Computed values

formula & symmetry & method & remark & result & experimental value \\
\hline
SrPdP & I41md & MACE-MPA-0 (machine-learned potential) & - & stiffness matrix element C44 29.25 GPa; Poisson's ratio ν_H in the Hill approximation 0.310; v_L (polycrystal) 4.494 km s⁻¹; polycrystalline transverse sound velocity 2.357 km s⁻¹; Θ_D (elastic) 279.7 K & - \\
tetragonal MgCu2Ga & #123 & SCAN & doubtful: it relaxed to a cell whose proportions differ from the given one's by over 8% & computed E_gap 0.00 eV & - \\
monoclinic IrRhAl4 & #12 & MS0 & - & formation energy per atom -0.84 eV atom⁻¹ & - \\
tetragonal Ge2SSe & #141 & B3PW91 & - & cell volume per atom 21.1 Å^3/atom & - \\
Cd5OSe4 & I-4m2 & DFT-PBEsol & - & incompressibility 59 GPa & - \\
tetragonal Ir5Ni & #123 & DFT-r2SCAN & without LO-TO splitting & top zone-centre optical mode 254 cm⁻¹ & - \\
cubic MgTaRu2 & #225 & DFT-r2SCAN & - & unit cell dimension a 6.220 Å; volumetric mass density 11.24 g/cm3; average nearest-neighbor distance 2.693 Å & - \\
cubic MgScCu2 & #225 & DFT-r2SCAN & - & formation energy per atom -0.21 eV atom⁻¹ & - \\
monoclinic CdSbCl & #11 & rVV10 & - & wavenumber of the lowest-lying optical phonon at the Brillouin zone centre (negative if imaginary) 20.30 cm⁻¹ & - \\
tetragonal CdLaZnIn2 & #119 & PET-MAD-S 1.6 (machine-learned potential) & without LO-TO splitting & top zone-centre optical mode 196 cm⁻¹ & - \\
tetragonal Fe2SiGe & #123 & DFT-PBEsol & - & unit cell dimension a 3.956 Å; lattice constant c 2.798 Å; volumetric mass density 8.053 g/cm3; average nearest-neighbor distance 2.423 Å & - \\
Rh2Sn3Pb & Fmm2 & DFT-PBEsol & - & incompressibility 118 GPa & - \\
Cs2CaThSe4 & P2/m & DFT-r2SCAN & - & formation energy per atom -1.96 eV atom⁻¹ & - \\
rhombohedral CuPtF6 & #148 & DFT-PBEsol & - & cell volume per atom 12.3 Å^3/atom & CuPtF6 (P-1): volume = 12.28 Å³/atom (diffraction) \\
TiIrPtCo & Pmmm & DFT-r2SCAN & - & wavenumber of the lowest-lying optical phonon at the Brillouin zone centre (negative if imaginary) 116.8 cm⁻¹ & - \\
monoclinic Ga4Te3Se & #6 & rVV10 & - & cell volume per atom 30.2 Å^3/atom & - \\